Simulation summary

r2SCAN+rVV10 predicts that Ir4GeSi (P4mm) has a volume of 15 Å³/atom.
LDA predicts that Cu2Ga2YZr (P-6m2, #187) has a volume of 17 Å³/atom.
SevenNet-l3i5 (machine-learned potential) predicts that InIrLi2 (F-43m, #216) has a volume of 16 Å³/atom. In experiments on InIrLi2 (Fm-3m), the volume is 17.01 Å³/atom (diffraction).
HISS gives As4Ba3Zn2 (C2/m, #12) a volume of 28 Å³/atom. As measured, As4Ba3Zn2 (C2/m) has a volume of 28.08 Å³/atom (296 K, diffraction).
WC predicts that GePRb (R3m, #160) has a volume of 26 Å³/atom.
PBEsol predicts that Cu3Ni2P6Pd (R-3, #148) has a volume of 14 Å³/atom.
rigid-ion Morse (force field) predicts that O4SnZr (I-4m2, #119) has a volume of 14 Å³/atom.
PET-OMAD-S (machine-learned potential) gives Al2GaZr (P4/mmm, #123) a volume of 17 Å³/atom.
HSE06 predicts that Ca4GeTe5 (I4, #79) has a volume of 32 Å³/atom.
PBEsol gives Cs2MgCl4 (I4/mmm) a volume of 30 Å³/atom. In experiments on Cs2MgCl4 (Pnma), the volume is 34.72 Å³/atom (diffraction).
HISS gives stannite Cu2HgS4Sn (under uniaxial strain of +2% in the [110] direction) a volume of 21 Å³/atom.
r2SCAN gives L12 Pt3In (Pm-3m) a volume of 16 Å³/atom. Measurements on it find a volume of 15.86 Å³/atom (diffraction).
r2SCAN gives HfO8PbZr2 (I-42m, #121) (at 5 GPa) a volume of 11 Å³/atom.
MACE-MPA-0 (machine-learned potential) gives CrCuSe4 (P2/m, #10) a volume of 22 Å³/atom.
BLYP gives CuGa2Hf (P4/mmm, #123) a volume of 17 Å³/atom.
vdW-DF-cx predicts that AuCsHgTe2 (Cmme, #67) has a volume of 35 Å³/atom.